Calculated properties

According to r²SCAN+D4, Ga8Sb3Se8 (space group P-3) has an atomic volume of 27.5 Å³/atom. At the r2SCAN level, CaMg2Te3 (space group P63/mmc) shows an atomic volume of 28.3 Å³/atom. According to r²SCAN+rVV10, Mg2CdTe3 (space group Cmc21) has an atomic volume of 33.8 Å³/atom. According to r²SCAN+rVV10, KLaTi3Bi3Sb2 (space group C2/m) has an atomic volume of 26.9 Å³/atom. At the r²SCAN+rVV10 level, As2Te3 (space group P-31c) shows an atomic volume of 29.4 Å³/atom. As measured, As2Te3 (C2/m) has a volume of 28.35 Å³/atom (300 K, diffraction). According to r²SCAN+rVV10, Ba3Al2As4 (space group Pnma) has an atomic volume of 29.0 Å³/atom. According to r²SCAN+U+rVV10, BaCu3O4 (space group Cmmm) has an atomic volume of 14.7 Å³/atom. Measurements on it find a volume of 14.80 Å³/atom (diffraction). At the r2SCAN level, TaTcC2 (space group Imm2) shows an atomic volume of 10.6 Å³/atom. According to r2SCAN, La2MgNi2 (space group P4/mbm) has an atomic volume of 22.7 Å³/atom. At the r²SCAN+rVV10 level, Sr4SiTeSe (space group Pnma) shows an atomic volume of 34.4 Å³/atom. According to r2SCAN, KHf2N3 (space group I4/mmm) has an atomic volume of 15.3 Å³/atom. According to r2SCAN, ScZr2NbN4 (space group I-4m2) has an atomic volume of 11.5 Å³/atom. At the r2SCAN level, Ru2ZrSn (space group Fm-3m) shows an atomic volume of 16.6 Å³/atom. According to r2SCAN, Cs2CuAlCl5F (space group P-1) has an atomic volume of 33.0 Å³/atom. At the r2SCAN level, PbTeO3 (space group P41) shows an atomic volume of 17.3 Å³/atom. As measured, PbTeO3 (C2/c) has a volume of 17.79 Å³/atom (diffraction). At the r²SCAN+U level, Sr12CoMo11O48 (space group C2) shows an atomic volume of 14.6 Å³/atom. According to r²SCAN+rVV10, GdCrAs30Te16Se32 (space group Cm) has an atomic volume of 26.0 Å³/atom. At the r2SCAN level, NiAl7 (space group Fm-3m) shows an atomic volume of 14.9 Å³/atom. At the r²SCAN+U+rVV10 level, PbBiMn2AlO8 (space group Cm) shows an atomic volume of 12.5 Å³/atom. At the r2SCAN level, double perovskite Ca2CoTaO6 shows an atomic volume of 11.0 Å³/atom. According to r2SCAN, Ba3Sn2O7 (space group I4/mmm) has an atomic volume of 15.5 Å³/atom. At the r2SCAN level, SrYSc4Ga2Si2S2 (space group Pmmn) shows an atomic volume of 20.6 Å³/atom. According to r²SCAN+rVV10, Ba6BiAl(BO3)6 (space group R-3) has an atomic volume of 13.6 Å³/atom. At the r2SCAN level, Ti4TaNbO13 (space group P2/m) shows an atomic volume of 12.7 Å³/atom.